CaZnSi (#194)
functional: the RPA on formation and cohesion (on PBEsol's orbitals)
E_coh (RPA): 2.75 eV atom⁻¹
random-phase-approximation (RPA) formation energy: -0.44 eV atom⁻¹

Cs2TeBr6 (#164)
functional: a fit to the RPA's screening (on r2SCAN's bands)
inverse screening radius: 1.16 Å⁻¹

NaPbFe2O6 (Pc)
functional: r²SCAN
net spin moment: 0.70 Bohr magnetons per atom

BaAl2O(BO3)2 (#155)
functional: HSE06
calculated energy band gap: 6.38 eV
experiment: optical gap 6.19 eV

Lu4Co4Al3 (#6)
functional: r²SCAN
maximum local magnetic moment: 1.01 Bohr magnetons
magnetisation μ0M: 0.00 T
magnitude of the spin polarization at the Fermi level: 0.0 %

Rb2TlAgBr6 (#225)
functional: r²SCAN
net spin moment: 0.00 Bohr magnetons per atom

NbOTe (#129)
functional: r2SCAN+rVV10
crystallographic density Dx: 7.02 g/cm³
DOS(EF): 0.121 per eV per atom

TlAsF6 (R-3m)
functional: PBE
volume: 17.4 Å³ per atom

Ac2HAsO2 (#44)
functional: LDA
crystallographic density Dx: 8.30 g/cm³

NiFeO2(OH) (#160)
functional: r2SCAN+rVV10
net spin moment: 0.00 Bohr magnetons per atom

MnMoBr4 (#112), element: Mo
functional: PBEsol+U+V (U and V by linear response)
PBEsol+U+V max. site moment: 4.47 Bohr magnetons

GdPd6Pt (#225)
functional: r²SCAN
crystallographic density Dx: 12.82 g/cm³
ΔE vs. competing phases: 5 meV/atom
cohesive energy (E_coh): 4.75 eV atom⁻¹
DOS(EF): 0.98 per eV per atom

FeVO3 (#155)
functional: r2SCAN+U
crystallographic density Dx: 5.05 g/cm³
ΔE vs. competing phases: 26 meV/atom

AgHgSBr (P31)
functional: r2SCAN+rVV10
net spin moment: 0.00 Bohr magnetons per atom

Ag2CrO4 (#70)
functional: PBE
volume: 15.0 Å³ per atom
experiment: Ag2CrO4 (Pnma): volume 13.99 Å³/atom (diffraction)

CaSn2Cl6 (#38)
functional: r2SCAN+rVV10
calculated energy band gap: 3.12 eV